First-principles data

compound	symmetry	case	functional	remark	highest zone-center phonon [cm⁻¹]	measured
Sn₃PbO₄	-	2D sheet, in-plane uniaxial ε = +0.8%, ⊥ shortest lattice translation	PET-MAD-S 1.6 (machine-learned potential)	without LO-TO splitting	539	-
trigonal tellurium	-	at 1.5 gigapascals	PBE+D3(BJ)	without LO-TO splitting	128	Te (crystalline tellurium (helical chains), P3121) at ambient pressure: highest zone-centre phonon 144 cm⁻¹ (Raman spectroscopy)
rhombohedral indium oxide	-	+2% equibiaxial strain in (0001), other strain components zero	PBE	without LO-TO splitting	527	In2O3 (R-3c): highest zone-centre phonon 590 cm⁻¹ (the highest Raman-active mode, of Eg symmetry, at room temperature, by Raman scattering, on a powder)
platinum disulfide (PtS₂)	P3̄m1, no. 164	+1% (0001) biaxial strain	PET-MAD-S 1.6+D3(BJ) (machine-learned potential)	doubtful: it relaxed to a cell whose proportions differ from the given one's by over 8%; without LO-TO splitting	346	PtS2 (P-3m1): highest zone-centre phonon 343 cm⁻¹ (film, Raman)
CaMnB₄C₄	P4/m, no. 83	-	MACE-MPA-0 (machine-learned potential)	without LO-TO splitting	1276	-
ordered W₀.₅Mo₀.₅O₃	P2₁/m, no. 11	-	SevenNet-0 (machine-learned potential)	without LO-TO splitting	969	-
Sn₂GeS₃	P3̄m1, no. 164	-	MACE-MPA-0 (machine-learned potential)	without LO-TO splitting	237	-
ordered Mg₀.₅Cd₀.₂₅Zn₀.₂₅S	Pm, no. 6	-	MACE-MPA-0 (machine-learned potential)	without LO-TO splitting	327	-
W3MoS8	P-6m2	-4.5% biaxial strain in the (0001) plane, other dimensions held	PBE+D3(BJ)	without LO-TO splitting	485	-
rutile GeO2	P42/mnm	+2.25% biaxial strain in the (110) plane, other dimensions held	MACE-MPA-0 (machine-learned potential)	without LO-TO splitting	734	unstrained GeO2 (rutile-type, P42/mnm): highest zone-centre phonon 873 cm⁻¹ (300 K, micro-Raman spectroscopy)
Mg₂AsCl	R3m, no. 160	with the lattice vectors of Mg₂PCl	PBEsol	without LO-TO splitting	364	-
MgZnO2	R-3m	-0.5% uniaxial strain along [11-20]	PBEsol	without LO-TO splitting	616	-
Ta₃VO₁₀	Amm2, no. 38	-	PET-OMAD-S (machine-learned potential)	without LO-TO splitting	1009	-
zinc germanium nitride (ZnGeN₂)	P3m1, no. 156	uniaxially strained by +0.8% along [112̄0]	PBE	without LO-TO splitting	739	unstrained ZnGeN2 (Pna21): highest zone-centre phonon 785.9 cm⁻¹ (single crystal, polarized micro-Raman)
GeS	-	sheet, +1.5% biaxial strain in its plane	SevenNet-0 (machine-learned potential)	without LO-TO splitting	231	-
InBPAs	Pmm2, no. 25	-	PBEsol	without LO-TO splitting	600	-